First-principles data

compound & symmetry & system & functional & calculated E$_{gap}$ [eV] & experiment \\
\hline
SnZnIn$_{2}$N$_{4}$ & Pm & - & HSE06 & 0.6 & - \\
HgMnS$_{2}$ & P3m1 & - & HISS & 1.5 & - \\
hawleyite (CdS) & - & -1.5% uniaxial strain along [111] & HSE06 & 2.1 & unstrained CdS (cubic, F-43m): band gap 2.5 eV (298 K) \\
La$_{2}$CaGeO & P4/mmm & on the lattice of CaLa2SnO & HSEsol+SOC & 0.0 & - \\
CaTe & P6$_{3}$/mmc & +1% uniaxial strain along [1-100] & HSE06 & 2.5 & unstrained CaTe (Fm-3m): optical gap 4.1 eV \\
ScYRb$_{2}$Se$_{4}$ & P2/m & +1.2% uniaxial strain along [001] & GW (G₀W₀@PBEsol) & 3.0 & - \\
TiHf$_{2}$Se$_{3}$Te$_{3}$ & P3m1 & - & HSE06+D3(BJ) & 0.0 & - \\
GaCl$_{3}$ & P-1 & - & TASK & 5.8 & - \\